| compound | symmetry | case | experiment | method | remark | result |
|---|---|---|---|---|---|---|
| monoclinic ordered Zr₀.₅Ti₀.₅O₂ | No. 13 | +1% (010) biaxial strain | - | DFT-PBE | - | electron effective mass 0.75 m_e |
| SnHfO4 | P21/c | - | - | DFT-PBE | - | density 7.882 g/cm³; mean distance to the nearest neighbour 2.086 Å; lattice constant a 5.835 Å; lattice constant b 4.842 Å; lattice constant c 5.822 Å; β of the conventional cell 112.3 ° |
| monoclinic Al₂GeSiO₇ | No. 8 | - | - | DFT-r2SCAN | doubtful | hole mass (harmonic mean over directions) 1.919 m_e |
| monoclinic Ce₃ZrO₈ | No. 12 | +0.75% (100) biaxial strain | - | DFT-PBEsol | - | longest distance from O to its first shell of neighbours 2.754 Å; strain normal to the (100) plane -0.843 % |
| orthorhombic TiNbRh₄Al₂ | No. 25 | - | - | PW91 | - | density of states within about 0.2 eV of the Fermi level 0.718 states/eV per atom |
| rhombohedral TaNbCN | No. 160 | - | - | rVV10 | - | density of states within about 0.2 eV of the Fermi level 0.292 states/eV per atom; mean Fermi velocity 7.861 10⁵ m/s |
| Co4InP10 | R3m | - | - | DFT-PBE | - | lattice constant a 6.954 Å; lattice constant c 17.50 Å |
| B2 CsBr | - | -1.2% (110) biaxial strain | - | PET-OMAD-S (machine-learned potential) | - | energy relative to the unstrained cell 1.096 meV/atom; mean in-plane stress, positive in tension -0.396 GPa |
| orthorhombic AlGaO₃ | No. 62 | - | AlGaO3 (alloy, R-3c): band gap = 6.45 eV (film, XPS energy-loss onset) | DFT (LDA) | - | computed smallest direct gap 2.755 eV |
| rhombohedral InAlO₃ | No. 160 | -2% (112̄0) biaxial strain | - | r2SCAN+rVV10 | - | volume 10.6 Å³/atom |
| vacancy-ordered double perovskite Cs2PtCl6 | Fm-3m | +1.5% biaxial strain in the (001) plane, other dimensions held | unstrained Cs2PtCl6 (Fm-3m): optical gap = 2.16 eV (powder) | HSE06@PBE | - | computed band gap 3.45 eV |
| InBN2 | Cm | - | - | DFT (LDA) | - | formation energy -0.32 eV/atom |